First-principles data

SbScSe₂Te (R3m)
functional: PBE+D3(BJ)
B_0: 38 GPa

Cs2NaI3 (P-3m1)
functional: PBEsol
crystallographic density D_x: 3.931 g/cm3
average nearest-neighbour interatomic distance: 3.553 Å
length of lattice vector a: 5.043 Å
unit-cell parameter c: 12.84 Å
mean first-shell distance at the I site: 3.553 Å

Bi₄Pb₇Se₁₃ (C2/m), +1% uniaxial strain along [100]
functional: LDA
average volume per atom: 28 Å3/atom
measured: unstrained Bi4Pb7Se13 (C2/m): volume 28.80 Å³/atom (300 K, diffraction)

CdCo₂O₃ (C2/m), +2% biaxial strain in the (001) plane, other dimensions held
functional: PET-OMat-S (machine-learned potential)
remark: doubtful
total energy per atom referenced to zero strain: 8.883 meV per atom
⟨σ_∥⟩ (tension positive): 6.171 GPa

HfMoN2 (P-6)
functional: r2SCAN
formation energy: -1.2 eV per atom

LiO₄PtV (Imma)
functional: r2SCAN
net magnetization: 0.0 μB/atom

AlGaN₃Y (Imm2)
functional: LDA
harmonic average of the effective mass of holes over crystal directions: 0.446 m_0

matlockite-type BaClF, +1.6% biaxial strain in the (001) plane
functional: PBE
length of lattice vector a: 4.498 Å
unit-cell parameter c: 7.190 Å
crystallographic density D_x: 4.379 g/cm3
average nearest-neighbour interatomic distance: 2.856 Å
shortest Ba–X distance (X in the first shell): 2.680 Å
longest Ba–neighbour distance in the first coordination sphere: 2.680 Å
measured: unstrained BaClF (tetragonal, P4/nmm): density 4.51 g/cm³ (291 K); unstrained BaClF (PbFCl type, P4/nmm): a = 4.391 Å